Crystal, Space group, System, Theory, Remark, Result, measured
CoRh, P3m1, -, DFT (PBE), -, net magnetic moment μ 0.92 Bohr magnetons per atom, -
FeNi, R-3m, -, rVV10, -, "near-Fermi-level density of states (DOS, window half-width ≈ 0.2 eV) 0.966 states/eV per atom; mean magnitude of the group velocity on the Fermi surface 3.369 10⁵ m/s; spin polarization near the Fermi level -38.07 %; largest atomic spin magnetic moment 2.372 μB", "Fe0.5Ni0.5 (alloy, Fm-3m): ordered moment = 2.6 μB (for Fe, neutron diffraction and magnetometry)"
body-centered tetragonal In, -, under an applied pressure of 3 GPa, DFT (PBE), -, "near-Fermi-level density of states (DOS, window half-width ≈ 0.2 eV) 0.447 states/eV per atom; mean magnitude of the group velocity on the Fermi surface 15.10 10⁵ m/s; unscreened plasma energy averaged over polarisation directions 10.73 eV; unscreened plasma energy in the basal plane 10.90 eV; ω_p ∥ c 10.36 eV; directionally averaged resistivity–mean free path product 6.941 10⁻¹⁶ Ω m²", In (I4/mmm) at ambient pressure: plasma energy = 10.9 eV (unrestricted Drude plus two-Lorentz fit)
AlGaCo8Y2, Cmmm, -, DFT (PBE), doubtful: it includes the strain energy of another functional's geometry, ΔH_f -0.23 eV atom⁻¹, -
4H-Ge, P63/mmc, +1.5% biaxial strain in the (0001) plane, CHGNet 0.3.0 (machine-learned potential), without LO-TO splitting, top zone-centre optical mode 201 cm-1, "unstrained Ge (diamond type, Fd-3m): highest zone-centre phonon = 301 cm⁻¹ (Raman scattering)"
Co3LaB4O12, R32, -, SevenNet-0 (machine-learned potential), -, K_0 92 GPa, -
B2 FeRh, Pm-3m, -3% biaxial strain in the (001) plane, DFT (PBEsol), -, mean atomic volume 12.8 Å³/atom, unstrained FeRh (Pm-3m): volume = 13.41 Å³/atom (diffraction)
HfSiO4, F-43m, +2% biaxial strain parallel to (001), SevenNet-l3i5 (machine-learned potential), without LO-TO splitting, top zone-centre optical mode 1037 cm-1, unstrained HfSiO4 (I41/amd): highest zone-centre phonon = 1018 cm⁻¹ (Raman spectroscopy)